First-principles data

Q: What does r2SCAN+DMFT at 300 K with a fixed double counting give for rhombohedral Co4GaGe3 (cobalt gallium germanide) (R3) (double counting: fixed, bands: r2scan, kelvin: 300) (remark: with mostly assumed scattering)?
A: The paramagnet's electronic thermal conductivity at 300 K by DMFT is 6.0 W/(m K).

Task: estimate the r2SCAN result for V3B4 (Immm).
Answer: volume 8.5 Å³/atom
Experiment gives it a volume of 8.52 Å³/atom (diffraction).

Task: estimate the r2SCAN result for tetragonal BaAgIn2Sn intermetallic (I4mm).
Answer: volume 28.5 Å³/atom

Q: What does r2SCAN give for orthorhombic Na2SiS3 (Cmc21)?
A: The shear modulus is 13 GPa and the Young's modulus is 34 GPa.

Task: estimate the r2SCAN+rVV10 result for monoclinic GaZnAgPo3 (Cm).
Answer: shear modulus 14 GPa and Young's modulus 39 GPa

Task: estimate the r2SCAN+rVV10, from the Fermi surface result for tetragonal Nb3Te2 (niobium telluride) (I4/mmm).
Answer: mean plasma frequency 4.13 eV

Task: estimate the Boltzmann equation in r2SCAN result for In2Si2O7 (C2/m).
Answer: share of the lattice thermal conductivity that is tunnelling between modes at 300 K by the Boltzmann equation in r2SCAN 2.78 %, ratio of the best direction's lattice thermal conductivity to the worst's at 300 K by the Boltzmann equation in r2SCAN 1.39, lattice thermal conductivity in its worst direction at 300 K by the Boltzmann equation in r2SCAN 7.82 W/(m K), mean width of the phonons, as a share of their frequency, at 300 K by the Boltzmann equation in r2SCAN 1.65 % and mean lattice thermal conductivity in r2SCAN at 300 K 9.3 W/(m K)

Task: estimate the r2SCAN result for monoclinic Y3AsSe2 (10-1) (C2/m).
Answer: work function 2.60 eV

Q: What does HSE06 give for cubic Lu3Au3Bi4 intermetallic (I-43d)?
A: The volume is 25.1 Å³/atom.

Q: What does r2SCAN give for tetragonal AuPb3 intermetallic (I-42m)?
A: The logarithmic mean energy of the phonons that couple in r2SCAN is 4.4 meV, the London penetration depth without defects in r2SCAN is 78 nm, the coherence length without defects in r2SCAN is 62 nm, the spread of the superconducting gap over the Fermi surface in r2SCAN is 20 % and the product of λ and the phonons' mean square energy in r2SCAN is 40 meV².

Task: estimate the r2SCANh result for monoclinic ordered Sr0.2Ca0.8O (C2/m).
Answer: calculated band gap 4.95 eV

Task: estimate the r2SCAN result for tetragonal Ta2CN (P4/mmm).
Answer: root-mean-square Fermi velocity 10.08 10⁵ m/s

Task: estimate the r2SCAN result for monoclinic Zr6P2N (C2/m).
Answer: bulk modulus 147 GPa

Q: What does r2SCAN+rVV10 give for chalcopyrite BeSiAs2?
A: The lattice thermal conductivity along a at 300 K by the Boltzmann equation in r2SCAN is 126.89 W/(m K), the lattice thermal conductivity along b at 300 K by the Boltzmann equation in r2SCAN is 126.89 W/(m K), the lattice thermal conductivity along c at 300 K by the Boltzmann equation in r2SCAN is 129.43 W/(m K), the free path beyond which half of the heat is carried at 300 K by the Boltzmann equation in r2SCAN is 395.2 nm, the mean lattice thermal conductivity with one isotope of each element at 300 K by the Boltzmann equation in r2SCAN is 128.94 W/(m K) and the share of the heat-carrying phonons' scattering that is by four-phonon collisions at 300 K by the Boltzmann equation in r2SCAN is 13.8 %.

Task: estimate the r2SCAN with the gap of HSE06, with independent particles result for BaSrSmSbO6 (F-43m).
Answer: film's extinction coefficient k at 193 nm 0.10 and film's refractive index n at 193 nm 2.58

Q: What does r2SCAN give for inverse spinel Ga2FeO4 (Imma)?
A: The volume is 10.4 Å³/atom.

Q: What does Boltzmann equation in r2SCAN, with K's mass set to 85.5 give for rhombohedral KLaTe2 (potassium lanthanum telluride) (R-3m) (temperature: 300, mass of: K, mass: 85.5)?
A: The share of the lattice thermal conductivity that is tunnelling between modes at 300 K by the Boltzmann equation in r2SCAN, with one element's mass changed is 2.74 %, the share of the heat-carrying phonons' scattering that is by four-phonon collisions at 300 K by the Boltzmann equation in r2SCAN, with one element's mass changed is 15.6 %, the free path beyond which half of the heat is carried at 300 K by the Boltzmann equation in r2SCAN, with one element's mass changed is 16.3 nm, the lattice thermal conductivity along a at 300 K by the Boltzmann equation in r2SCAN, with one element's mass changed is 2.58 W/(m K), the lattice thermal conductivity along b at 300 K by the Boltzmann equation in r2SCAN, with one element's mass changed is 2.58 W/(m K) and the lattice thermal conductivity along c at 300 K by the Boltzmann equation in r2SCAN, with one element's mass changed is 1.32 W/(m K).

Task: estimate the PET-OMATPES, in a cluster expansion on structures that the potential relaxed and DFT didn't result for cubic Lu3Ni6Al2 intermetallic (Im-3m) (pair: Al Ni) (remark: or higher).
Answer: temperature of full disorder by a learned potential's cluster expansion 4000 K

Q: What does r2SCAN give for orthorhombic Tm2CdPb3 intermetallic (Cmmm)?
A: The energy of formation is -0.43 eV/atom.

Q: What does r2SCAN give for Hf2Se (Pnnm)?
A: The calculated band gap is 0.00 eV.

Q: What does r2SCAN+rVV10 give for monoclinic Cd(C6H6PO2)Cl·H2O (C2/c)?
A: The highest vibration at Γ, without the longitudinal shift is 3596 cm⁻¹, the strongest Raman line between 120 and 400 cm⁻¹ is 125 cm⁻¹, the scattering efficiency of the strongest Raman line between 120 and 400 cm⁻¹ is 132.5 10⁻⁹ per cm and steradian, the share of the strongest Raman line between 120 and 400 cm⁻¹ in the spectrum's area is 15 % and the scattering efficiency of all the Raman lines between 120 and 400 cm⁻¹, longitudinal ones aside is 342.0 10⁻⁹ per cm and steradian.

Q: What does r2SCAN give for rhombohedral Ga4HgAs4S (R3m)?
A: The calculated band gap is 0.68 eV.

Task: estimate the r2SCAN, intrinsic part, bands filled at 300 K result for tetragonal SbTe3 (P4/mmm).
Answer: spin Hall conductivity in r2SCAN -36 ħ/e S/cm and spin Hall conductivity in r2SCAN with the spin along its own flow 24 ħ/e S/cm

Q: What does r2SCAN give for the (001) face of monoclinic Ba2CaUO6 (barium calcium uranium oxide) (P21/c)?
A: The surface energy is 0.92 J/m2.